Task: estimate the PBEsol result for cubic Zn7Sn in Fm-3m.
Answer: volume 15.9 Å³ per atom

Experimentally, CsPbCl3 (Pm-3m) has a volume of 35.22 Å³/atom (diffraction).
Task: estimate the MACE-MPA-0 (machine-learned potential) result for cubic perovskite CsPbCl3.
Answer: volume 38.1 Å³ per atom

Q: What does MEAM (force field) give for Mn2Fe5Co3 in P2/m?
A: The volume is 11.7 Å³ per atom.

Task: estimate the rigid-ion Morse (force field) result for monoclinic Al2Ti2O7 in C2/c (pressure: 6 GPa).
Answer: volume 11.2 Å³ per atom